First-principles data

[DFT (PBEsol)] stannite-type Cu2ZnGeSe4, +2% biaxial strain in the (001) plane: V/N = 21.8 Å³ per atom; vs experimental value: unstrained Cu2ZnGeSe4 (I-42m): volume = 21.73 Å³/atom (diffraction)
[PET-OMat-S (machine-learned potential)] PbGeC2 (No. 115), -1% uniaxial strain along [110]: V/N = 15.2 Å³ per atom
[DFT (PBEsol)] Ni6AuHg (No. 187), +1.5% biaxial strain in the (11-20) plane: V/N = 12.5 Å³ per atom
[PET-OMAD-S (machine-learned potential)] CaTiO3 (No. 148): V/N = 11.9 Å³ per atom; vs experimental value: CaTiO3 (Pnma): volume = 11.17 Å³/atom (298 K, diffraction)
[rVV10] CuH4CoO4 (P-1): V/N = 8.3 Å³ per atom
[DFT (PBE)] RuNi3Si8 (P4/mmm): V/N = 13.8 Å³ per atom
[PET-OMat-S+D3(BJ) (machine-learned potential)] Li3SbO4 (No. 31), at 3 GPa: V/N = 10.8 Å³ per atom; vs experimental value: Li3SbO4 (P2/c) at ambient pressure: volume = 9.49 Å³/atom (293 K, diffraction)
[GFN1-xTB (tight binding)] NbWSe4 (P-3m1), -1.6% biaxial strain in the (0001) plane: V/N = 17.8 Å³ per atom